When cubic Na2AgSb (F-43m, #216) is calculated with r2SCAN+rVV10, the average volume per atom is 21.7 A^3/atom. In experiments on Na2AgSb (Cmcm), the volume is 26.50 Å³/atom (diffraction). When rhombohedral RbSc(CO3)2 (R-3m, #166) is calculated with r2SCAN+rVV10, the average volume per atom is 13.0 A^3/atom. We ran BEEF-vdW on Ba2SrY4O9 (R3) and found that its average volume per atom is 17.1 A^3/atom. We ran r2SCAN+rVV10 on rhombohedral KBaAu3Sb2 (R-3m, #166) and found that its average volume per atom is 30.0 A^3/atom. We ran r2SCAN+rVV10 on cubic ordered Cs0.25Rb0.75Cl (Im-3m, #229) and found that its average volume per atom is 30.7 A^3/atom. We ran r2SCAN+rVV10 on monoclinic Tl2BiSbO4 (C2, #5) and found that its average volume per atom is 20.0 A^3/atom. We ran DFT-PBE on orthorhombic Ta3IrB3 (Cmcm, #63) and found that its average volume per atom is 11.9 A^3/atom. We ran r2SCAN+U+rVV10 on BaVCl3 (P21/m) and found that its average volume per atom is 25.2 A^3/atom.